Calculated properties

According to r2SCAN+D4, C1b MnPtSn has a m_spin(Mn) of 4.06 μ_B. Experimentally, it has an ordered moment of 3.52 μB (cubic half-Heusler, for Mn, 2 K, powder neutron diffraction).

According to RPBE, orthorhombic Cs₂Ba₃(P₂O₇)₂ (P2₁2₁2₁) has a theoretical minimum direct energy gap of 4.72 eV.